Compound; Symmetry; Case; Functional; Remark; Result; experiment
Ru2PtNi; P4/mmm; -1.2% uniaxial strain along [100]; r2SCAN+rVV10; -; "density of states N(E) averaged over approximately E_F ± 0.2 eV 1.579 states/eV per atom; ⟨v_F⟩ 3.173 10⁵ m/s"; -
PbSiSe3; R3m; -; TPSS; -; density of states N(E) averaged over approximately E_F ± 0.2 eV 0.227 states/eV per atom; -
Ni3AgCu2Bi2; Pmm2; -; LDA; -; density of states N(E) averaged over approximately E_F ± 0.2 eV 0.624 states/eV per atom; -
HfMoN2; P-6m2; -; PBEsol; -; "density of states N(E) averaged over approximately E_F ± 0.2 eV 0.610 states/eV per atom; ⟨v_F⟩ 2.972 10⁵ m/s"; -
TiCoNi2Al4; Pm; -; WC; -; density of states N(E) averaged over approximately E_F ± 0.2 eV 0.591 states/eV per atom; -
WReS4; R3m; -; vdW-DF; -; density of states N(E) averaged over approximately E_F ± 0.2 eV 0.664 states/eV per atom; -
TaW2Mo; F-43m; -; PBEsol; -; "density of states N(E) averaged over approximately E_F ± 0.2 eV 0.410 states/eV per atom; ⟨v_F⟩ 7.846 10⁵ m/s; orientationally averaged unscreened plasma frequency 7.213 eV; (ρλ)_avg over directions 8.402 10⁻¹⁶ Ω m²"; -
Co2Pd2SiGe; P3m1; -; LDA; -; density of states N(E) averaged over approximately E_F ± 0.2 eV 0.654 states/eV per atom; -
Hf2ZrTaSe8; -; sheet, -1% uniaxial strain in its plane, at right angles to a shortest lattice vector; WC; -; density of states N(E) averaged over approximately E_F ± 0.2 eV 0.304 states/eV per atom; -
WO2Cl; P4/mmm; -0.8% biaxial strain in the (001) plane; r2SCAN; -; "density of states N(E) averaged over approximately E_F ± 0.2 eV 0.324 states/eV per atom; ⟨v_F⟩ 6.449 10⁵ m/s"; -
WSb; P-6m2; at 10 GPa; LDA; -; "density of states N(E) averaged over approximately E_F ± 0.2 eV 0.868 states/eV per atom; ⟨v_F⟩ 5.292 10⁵ m/s"; -
ScZnTlC2; P-4m2; at 20 GPa; RPBE; doubtful; density of states N(E) averaged over approximately E_F ± 0.2 eV 0.075 states/eV per atom; -
IrBC; P63mc; -; PBE; -; density of states N(E) averaged over approximately E_F ± 0.2 eV 0.433 states/eV per atom; -
Li2AuSb; F-43m; -; PBE+D3(BJ); -; density of states N(E) averaged over approximately E_F ± 0.2 eV 0.075 states/eV per atom; -
TiCoSi; P-62m; -1.5% uniaxial strain along [0001]; optB88-vdW; -; density of states N(E) averaged over approximately E_F ± 0.2 eV 0.805 states/eV per atom; -
Fe5Pd3Pt2; R-3m; -; PBE; -; "density of states N(E) averaged over approximately E_F ± 0.2 eV 1.202 states/eV per atom; degree of spin polarisation around E_F -77.91 %; maximum site-projected spin moment 3.107 Bohr magnetons"; -
alpha-Zr; P63/mmc; -; PBEsol; -; "density of states N(E) averaged over approximately E_F ± 0.2 eV 1.132 states/eV per atom; ⟨v_F⟩ 3.246 10⁵ m/s; Voigt–Reuss–Hill shear modulus 31.68 GPa; E_Hill 85.86 GPa; total energy with respect to the P6/mmm structure 9.89 meV atom⁻¹; Voigt-Reuss-Hill Poisson ratio ν_VRH 0.355"; shear modulus 35.9 GPa, Young's modulus 94.5 GPa, Poisson's ratio 0.34 (polycrystal, 295 K)
TaMnRuAl; F-43m; -; vdW-DF-cx; -; "density of states N(E) averaged over approximately E_F ± 0.2 eV 0.855 states/eV per atom; ⟨v_F⟩ 2.257 10⁵ m/s; degree of spin polarisation around E_F -75.96 %; maximum site-projected spin moment 0.874 Bohr magnetons"; -
Au; Im-3m; -; PBE; -; "density of states N(E) averaged over approximately E_F ± 0.2 eV 0.293 states/eV per atom; ⟨v_F⟩ 13.72 10⁵ m/s; C11 131.4 GPa; C12 140.7 GPa; C44 54.21 GPa"; -
Pb3CdTaP4; P-43m; at 8 GPa; r2SCAN; -; density of states N(E) averaged over approximately E_F ± 0.2 eV 0.524 states/eV per atom; -
NbTeSe; -; two-dimensional structure; revPBE; -; density of states N(E) averaged over approximately E_F ± 0.2 eV 1.008 states/eV per atom; -
L12 Pt3Ga; Pm-3m; +4.5% uniaxial strain along [001]; PBEsol+SOC; -; "density of states N(E) averaged over approximately E_F ± 0.2 eV 0.667 states/eV per atom; ⟨v_F⟩ 3.146 10⁵ m/s"; -
InBi; Fm-3m; -; LDA; -; "density of states N(E) averaged over approximately E_F ± 0.2 eV 0.640 states/eV per atom; ⟨v_F⟩ 10.89 10⁵ m/s"; -
Hf2Ti7; Amm2; +1% uniaxial strain along [100]; LDA; -; "density of states N(E) averaged over approximately E_F ± 0.2 eV 0.950 states/eV per atom; E(ε) − E(0) 0.899 meV atom⁻¹; applied uniaxial stress (σ > 0 for tension) 2.256 GPa"; -
NbW2S5Se; -; two-dimensional structure, -1.5% uniaxial strain along a shortest lattice vector; GFN1-xTB (tight binding); -; "density of states N(E) averaged over approximately E_F ± 0.2 eV 0.654 states/eV per atom; E(ε) − E(0) 2.129 meV atom⁻¹; uniaxial stress (tension positive) -1.392 N/m"; -
HfCoSi2; Pmmm; -; PBEsol; -; "density of states N(E) averaged over approximately E_F ± 0.2 eV 0.572 states/eV per atom; ⟨v_F⟩ 4.112 10⁵ m/s"; -
YRe2SiC; Cmcm; +1.5% uniaxial strain along [001]; vdW-DF-cx; -; density of states N(E) averaged over approximately E_F ± 0.2 eV 0.474 states/eV per atom; -
Ba2SnVO6; P4/mmm; -; rSCAN; -; "density of states N(E) averaged over approximately E_F ± 0.2 eV 0.183 states/eV per atom; degree of spin polarisation around E_F 100 %; maximum site-projected spin moment 1.044 Bohr magnetons"; -
MnFeCo; P3m1; -; LDA; -; "density of states N(E) averaged over approximately E_F ± 0.2 eV 1.382 states/eV per atom; ⟨v_F⟩ 2.943 10⁵ m/s"; -
BaHfFe2Si2; P4mm; -; r2SCAN+rVV10; -; density of states N(E) averaged over approximately E_F ± 0.2 eV 0.670 states/eV per atom; -
Ti3MoSi4; Pm; +1% uniaxial strain along [010]; PBEsol; -; density of states N(E) averaged over approximately E_F ± 0.2 eV 0.632 states/eV per atom; -
TlCu4S3; P4/mmm; -; PBEsol; -; density of states N(E) averaged over approximately E_F ± 0.2 eV 0.439 states/eV per atom; -